Simulation summary

Crystal; Symmetry; Case; Theory; Result; measured
rhombohedral BaTiO3; R3m; -; DFT-PBE; "lattice constant a 5.748 Å; lattice constant c 7.097 Å; density 5.720 g/cm³; mean distance to the nearest neighbour 2.058 Å; mean distance from Ba to its 12 nearest neighbours 2.885 Å"; "a = 5.654, c = 6.954 Å (diffraction); BaTiO3 (tetragonal, P4mm): density 6.02 g/cm³ (calculated from crystal structure)"
tetragonal ordered CsI0.5Br0.5; I4/mmm; sulfur-for-bromine substitution (S_Br), (001)-oriented, in-plane biaxial strain of -0.8%, 1 of 8 sites doped; DFT-PBEsol; "lattice constant a 6.165 Å; lattice constant c 8.844 Å; mean distance from the doped site to its 8 nearest neighbours 3.773 Å; change in volume per atom 0.155 %"; -
Mg3Cd3S4Se2; Cm; -; DFT-PBEsol; "lattice constant a 12.63 Å; lattice constant b 3.810 Å; lattice constant c 10.78 Å"; -
In2AlN3; P3m1; Pb substituting for Al, 1 in 4; DFT-PBEsol; "lattice constant a 3.443 Å; lattice constant c 8.423 Å; mean distance from the doped site to its 4 nearest neighbours 2.280 Å; change in volume per atom 4.690 %"; -
rhombohedral Sc2Se2Te; R3m; phosphorus-for-selenium substitution (P_Se) (3-fold site), biaxial ε∥ = -1% on (0001), 12.5% P; PBE+D3(BJ); "lattice constant a 3.841 Å; lattice constant c 28.29 Å; mean distance from the doped site to its 3 nearest neighbours 2.485 Å; change in volume per atom -0.837 %"; -
Ni; Fm-3m; Ag substituting for Ni, 1 in 27; DFT-PBE; "lattice constant a 3.546 Å; mean distance from the doped site to its 12 nearest neighbours 2.561 Å; change in volume per atom 2.326 %"; -
rhombohedral ZnGeN2; R3m; -; DFT (LDA); "lattice constant a 3.157 Å; lattice constant c 15.60 Å"; -
trigonal PtSTe; P3m1; phosphorus-for-sulfur substitution (P_S), substituted fraction x = 1/9; PBE+D3(BJ); "lattice constant a 3.834 Å; lattice constant c 4.721 Å; mean distance from the doped site to its 3 nearest neighbours 2.458 Å; change in volume per atom -0.295 %"; -
fluorite-type CuAl2; Fm-3m; gold-for-copper substitution (Au_Cu), substituted fraction x = 1/8; DFT-PBEsol; "lattice constant a 5.769 Å; mean distance from the doped site to its 8 nearest neighbours 2.576 Å; change in volume per atom 1.984 %"; -
triclinic AlGe10Si; P1; middle impurity pair; DFT-PBEsol; "lattice constant a 7.973 Å; lattice constant b 7.994 Å; lattice constant c 10.70 Å; shortest distance between the two Al atoms 3.957 Å"; -
trigonal ordered In0.25Al0.75N; P3m1; -; DFT-PBEsol; "lattice constant a 3.207 Å; lattice constant c 20.92 Å"; -
Ga3AlO6; Cm; Si substituting for Ga (site 3 of 3), 1 in 9; DFT-PBEsol; "lattice constant a 12.27 Å; lattice constant b 3.005 Å; lattice constant c 5.756 Å; mean distance from the doped site to its 4 nearest neighbours 1.666 Å; change in volume per atom 0.754 %"; -